DFT results

When tetragonal Mn2Pd2AlGe [P4/mmm] is calculated with r2SCAN, the volume per atom is 14.7 A^3/atom.
We ran r2SCAN on orthorhombic In3WO6 [C222_1] and found that its volume per atom is 14.1 A^3/atom.
When monoclinic CuHg3AlO5 [P2_1/c] is calculated with r2SCAN+rVV10, the volume per atom is 13.1 A^3/atom.
When trigonal Cu2CoSe3 [P321] is calculated with r2SCAN+rVV10, the volume per atom is 17.5 A^3/atom.
When GaNbO3 [P21/c] is calculated with r2SCAN, the volume per atom is 13.2 A^3/atom.
When orthorhombic W3CrPt8 [Cmmm] is calculated with r2SCAN, the volume per atom is 15.0 A^3/atom.
We ran r2SCANh on Ba2Sm2ZnNiMnFeO10 [P-4m2] and found that its volume per atom is 13.0 A^3/atom.
We ran r2SCAN+U on trigonal Fe2UO6 [P-31m] and found that its volume per atom is 11.5 A^3/atom.
When CoRhBi [Cmcm] is calculated with r2SCAN+rVV10, the volume per atom is 17.5 A^3/atom.
We ran r2SCAN+U on Fe2ScVO6 [R3] and found that its volume per atom is 10.5 A^3/atom.
We ran r2SCAN+rVV10 on BiScSnO5 [Cmc21] and found that its volume per atom is 14.8 A^3/atom.
We ran r2SCAN+U on Ni2MoO5 [Ama2] and found that its volume per atom is 11.6 A^3/atom.
We ran r2SCAN+rVV10 on trigonal CoGaNbS4 [P-3m1] and found that its volume per atom is 18.5 A^3/atom.
When monoclinic SrCa2In2N4 [P2_1] is calculated with r2SCAN, the volume per atom is 17.2 A^3/atom.
We ran r2SCAN on tetragonal Pd2PtCuHg2 [P4mm] and found that its volume per atom is 16.1 A^3/atom.
We ran r2SCAN on triclinic TlRuO4 [P1] and found that its volume per atom is 12.8 A^3/atom.
We ran r2SCAN+rVV10 on RhGaSb2 [Cmce] (no spin) and found that its volume per atom is 20.4 A^3/atom.
We ran r2SCAN+rVV10 on tetragonal MgSnO [I4/mmm] and found that its volume per atom is 16.5 A^3/atom.
We ran r2SCAN+rVV10 on cubic Na3Cd4SbS8 [P-43m] and found that its volume per atom is 28.6 A^3/atom.
When orthorhombic SrIrO4 [Pbcm] is calculated with r2SCAN, the volume per atom is 12.6 A^3/atom.
We ran r2SCAN on Fe2CoBe7Al2 [R-3m] and found that its volume per atom is 9.4 A^3/atom.
We ran HSE06 on trigonal CoF2 [P-31m] and found that its volume per atom is 11.6 A^3/atom. When CoF2 (P42/mnm) is measured, the volume is 11.69 Å³/atom (diffraction).
When CrVF8 [C2/m] is calculated with r2SCAN+U+rVV10, the volume per atom is 11.7 A^3/atom.
We ran r2SCAN on monoclinic Cu3SiO3 [P2_1] and found that its volume per atom is 12.4 A^3/atom.
We ran r2SCAN on orthorhombic Mg2SiB48C2 [C222] and found that its volume per atom is 7.5 A^3/atom.
We ran r2SCAN+rVV10 on trigonal BiInSe3 [P3] (no spin) and found that its volume per atom is 28.6 A^3/atom.
When rhombohedral SiS2 [R-3m] is calculated with vdW-DF-cx, the volume per atom is 18.3 A^3/atom. Experiment gives SiS2 (I-42d) a volume of 21.34 Å³/atom (diffraction).
We ran r2SCAN+rVV10 on tetragonal Cs2In3 [I4/mmm] and found that its volume per atom is 39.4 A^3/atom. In experiments on Cs2In3 (I-4m2), the volume is 39.42 Å³/atom (diffraction).
We ran r2SCAN on monoclinic In2IrO5 [C2/c] and found that its volume per atom is 11.9 A^3/atom.
We ran r2SCAN+rVV10 on monoclinic Zr2O3(NO3)2 [C2/m] and found that its volume per atom is 16.0 A^3/atom.
When triclinic Cu6In9W5O20 [P-1] (no spin) is calculated with r2SCAN, the volume per atom is 13.5 A^3/atom.
When monoclinic CaAl5P3 [P2_1/m] is calculated with r2SCAN, the volume per atom is 20.8 A^3/atom.